DFT results

At the PBEsol level, triclinic MgIn₇La₄Pt₂Li₂ in P1 (-1% biaxial strain in the (001) plane) shows a density of electronic states g(E) within roughly 0.4 eV on either side of the Fermi level of 0.620 states/eV per atom, an E_strained − E_unstrained of 1.537 meV atom⁻¹ and an avg. in-plane stress (+ = tension) of -1.101 GPa. According to PBEsol, scheelite LuNbO4 in I41/a (+1.6% biaxial strain in the (001) plane) (remark: doubtful) has a direction-averaged hole mass m_h (harmonic mean) of 1.999 m_0. According to PBEsol, CoSn4 in P4/nbm (+1% biaxial strain in the (001) plane) (remark: doubtful) has a density of electronic states g(E) within roughly 0.2 eV on either side of the Fermi level of 0.436 states/eV per atom and an E_strained − E_unstrained of 2.499 meV atom⁻¹. According to r2SCAN+rVV10, BN in P-6m2 (+2% uniaxial strain along [1-100]) has a lattice parameter a of 2.537 Å, a lattice parameter c of 6.453 Å, a density of 2.319 g/cm3, a mean nearest-neighbor separation of 1.450 Å, a d_min(N–first shell) of 1.450 Å and a longest center-to-vertex distance in the N coordination polyhedron of 1.467 Å. In experiments on unstrained BN (c-BN, F-43m), the density is 3.487 g/cm³ (298 K). In experiments on unstrained BN (α-BN, graphite type, P-6m2), a = 2.504, c = 6.674 Å. At the LDA level, orthorhombic ordered Hf₀.₅Zr₀.₅O₂ in Cmmm (remark: doubtful: it includes the strain energy of another functional's geometry) shows an E − E(I41/a) of 61.60 meV atom⁻¹. According to SCAN, CsCl-type VRu (+1.2% uniaxial strain along [111]) has a cell volume per atom of 13.2 Å3/atom. Measurements on unstrained VRu (Pm-3m) find a volume of 13.37 Å³/atom (diffraction). According to GAM, Ru3Ir2PdNi6 in Pmm2 (on the lattice of Fe3Ir2PdNi6) has a density of electronic states g(E) within roughly 0.4 eV on either side of the Fermi level of 1.569 states/eV per atom. According to HSE06, trigonal Ir₂CoPdSi₂ in P3m1 (on the lattice of Ir2CoNiSi2) has a theoretical band gap of 0.00 eV. At the LDA level, monoclinic ordered In₀.₅AlGa₀.₅AsBi in Cm (remark: doubtful: it includes the strain energy of another functional's geometry) shows an enthalpy of formation of -0.09 eV/atom. According to PBEsol, La3Ni2S6 in I4/mmm has a stiffness matrix element C33 of 126.1 GPa, a stiffness matrix element C44 of 25.59 GPa, a Poisson's ratio (Voigt–Reuss–Hill average) of 0.330, a polycrystalline longitudinal elastic wave velocity v_l of 4.805 km s⁻¹, a polycrystalline transverse sound velocity of 2.422 km s⁻¹ and a θ_D from the mean sound velocity of 293.4 K. At the HSE06 level, monoclinic ordered Sr₀.₅Ca₁.₅RuGa in Cm shows a theoretical band gap of 0.00 eV. At the MACE-MPA-0+D3(BJ) (machine-learned potential) level, rhombohedral AsAl₂CNO in R3̄m shows a shear modulus (VRH average) of 69.15 GPa, a Young's modulus E in the Hill approximation of 183.0 GPa, a stiffness matrix element C11 of 266.3 GPa, a stiffness matrix element C12 of 144.2 GPa, a stiffness matrix element C13 of 108.0 GPa and a stiffness matrix element C33 of 299.0 GPa. At the r²SCAN level, orthorhombic ordered Li₄Sn₀.₅Ge₀.₅O₄ in Amm2 (+1.5% shear strain between [010] and [001]) shows an electron effective mass of 0.61 m_0. At the HSE06 level, Cd5S3Te2 in Imm2 (+1.5% biaxial strain in the (010) plane) (remark: doubtful: two programs disagree under PBEsol) shows a theoretical band gap of 1.13 eV. In experiments on CdS0.6Te0.4 (alloy), the optical gap is 1.54 eV (film, direct allowed transition, Tauc plot). At the r²SCAN level, Y3GaO6 in Cmc21 (at 2.5 GPa) shows a lattice parameter a of 8.799 Å, a b-axis lattice constant of 11.03 Å, a lattice parameter c of 5.385 Å, a density of 5.494 g/cm3, a mean nearest-neighbor separation of 2.026 Å and a d_min(Y–first shell) of 2.185 Å. Experiment gives Y3GaO6 (Cmc21) a = 8.843, b = 11.098, c = 5.398 Å (powder, 295 K, X-ray diffraction, on the paper's own axes). At the rVV10 level, C8H20Cu2I2N4S4 in P-1 (at 2 GPa) shows a theoretical minimum direct band gap of 1.932 eV. According to rVV10, monoclinic C₆HCl₂N₃O₆ in C2 (at 1.5 GPa) has a cell volume per atom of 12.3 Å3/atom. According to PBEsol, monoclinic ordered PbCd₃Se₃.₅S₀.₅ in Cm (remark: doubtful: the gap is so narrow that the bands may be crossed or inverted) has a theoretical minimum direct band gap of 0.654 eV. According to AM05+U, LiZnBN2 in I-4m2 has a cell volume per atom of 11.5 Å3/atom. At the N12 level, orthorhombic Ta₄IrCd₃ in Pmmm shows a theoretical band gap of 0.00 eV. According to HSE06, cubic Ta₇Fe in Im3̄m has an enthalpy of formation of 0.18 eV/atom. According to r2SCAN+rVV10, rhombohedral Ca₂Co₃Au in R3̄m has a polycrystalline longitudinal elastic wave velocity v_l of 4.364 km s⁻¹, a polycrystalline transverse sound velocity of 2.389 km s⁻¹ and a θ_D from the mean sound velocity of 309.2 K. According to PET-OMat-S (machine-learned potential), trigonal Mn₃Co₅Pt₂ in P3m1 has a cell volume per atom of 11.9 Å3/atom. At the N12-SX level, Pb3SnMgTe5 in R3m (-1% uniaxial strain along [11-20]) shows a theoretical minimum direct band gap of 1.012 eV. At the PBEsol level, cubic Ni₂TiO₄ in Fd3̄m shows an enthalpy of formation of -1.72 eV/atom. According to PET-OMat-S+D3(BJ) (machine-learned potential), rhombohedral NaCl in R3m (-1.5% biaxial strain in the (11-20) plane) has a cell volume per atom of 28.6 Å3/atom. In the lab, unstrained NaCl (Fm-3m) shows a volume of 22.43 Å³/atom (298 K, diffraction). According to revTPSS, tetragonal ordered Sr₀.₅Ca₀.₅Te₂ in P4/nbm has a median optical excitation energy of 3.304 eV. According to r²SCAN, ZnTe in Pnma (at 2 GPa) has a cell volume per atom of 27.7 Å3/atom. Experimentally, ZnTe (F-43m) at ambient pressure has a volume of 28.22 Å³/atom (diffraction). At the GFN1-xTB (tight binding) level, rhombohedral InAl₃BP₅ in R3m (remark: without LO-TO splitting) shows a highest Γ-point phonon frequency of 640 cm^-1. At the r²SCAN level, tetragonal Pt₈Li in I4/mmm shows a lattice parameter a of 8.274 Å, a lattice parameter c of 3.896 Å, a density of 19.52 g/cm3 and a mean nearest-neighbor separation of 2.699 Å. At the RPA@r2SCAN level, tetragonal Ru₂NiPtSi₂ in P4/mmm shows an enthalpy of formation of -0.25 eV/atom. According to r2SCAN+D3(BJ)-ATM, C13H10N4O5 in C2 (-3% biaxial strain in the (010) plane) has a cell volume per atom of 9.3 Å3/atom. As measured, unstrained C13H10N4O5 (C2) has a volume of 9.89 Å³/atom (120 K, diffraction).